1. monoclinic TiO: GGA-PBE formation enthalpy -2.57 eV/atom [observed: formation enthalpy = -542.6 kJ/mol (298 K, Kubaschewski thermochemical tables)]
2. W2CGe (P63/mmc): rSCAN formation enthalpy 0.16 eV/atom
3. rhombohedral GaBAsBi (#160): r²SCAN (remark: doubtful: it includes the strain energy of another functional's geometry) formation enthalpy 0.24 eV/atom
4. orthorhombic In2AlSb3 (#44): PBE+D3 formation enthalpy -0.13 eV/atom
5. hexagonal GaBAs2 (#187): GGA-PBE (remark: doubtful: it includes the strain energy of another functional's geometry) formation enthalpy 0.66 eV/atom
6. cubic Ba2NiNbO6 (#225): PBE+U formation enthalpy -2.71 eV/atom
7. orthorhombic Ta3NbC4 (#47): PET-OMAD-S (machine-learned potential) formation enthalpy -0.68 eV/atom
8. rhombohedral PdAu2In3 (#160): SCAN (remark: doubtful: it includes the strain energy of another functional's geometry) formation enthalpy -0.33 eV/atom